## perovskite KTaO₃, temperature: 300, grain: 20
GGA-PBEsol results
lattice thermal conductivity in its best direction at 300 K by the Boltzmann equation in PBEsol: 11.66 W/(m K)
mean lattice thermal conductivity with one isotope of each element at 300 K by the Boltzmann equation in PBEsol: 11.73 W/(m K)
share of the heat-carrying phonons' scattering that is by four-phonon collisions at 300 K by the Boltzmann equation in PBEsol: 21.2 %
free path beyond which half of the heat is carried at 300 K by the Boltzmann equation in PBEsol: 7.5 nm
lattice thermal conductivity along a at 300 K by the Boltzmann equation in PBEsol: 11.66 W/(m K)
lattice thermal conductivity along b at 300 K by the Boltzmann equation in PBEsol: 11.66 W/(m K)
lab value: thermal conductivity = 13.1 W/(m K) (300 K)

## pirquitasite (Ag₂ZnSnS₄) [I4̄], temperature: 300
GGA-PBEsol results
lattice thermal conductivity in its best direction at 300 K by the Boltzmann equation in PBEsol: 1.26 W/(m K)
mean lattice thermal conductivity with one isotope of each element at 300 K by the Boltzmann equation in PBEsol: 1.23 W/(m K)
share of the heat-carrying phonons' scattering that is by four-phonon collisions at 300 K by the Boltzmann equation in PBEsol: 35.9 %
free path beyond which half of the heat is carried at 300 K by the Boltzmann equation in PBEsol: 25.1 nm
lattice thermal conductivity along a at 300 K by the Boltzmann equation in PBEsol: 1.26 W/(m K)
lattice thermal conductivity along b at 300 K by the Boltzmann equation in PBEsol: 1.26 W/(m K)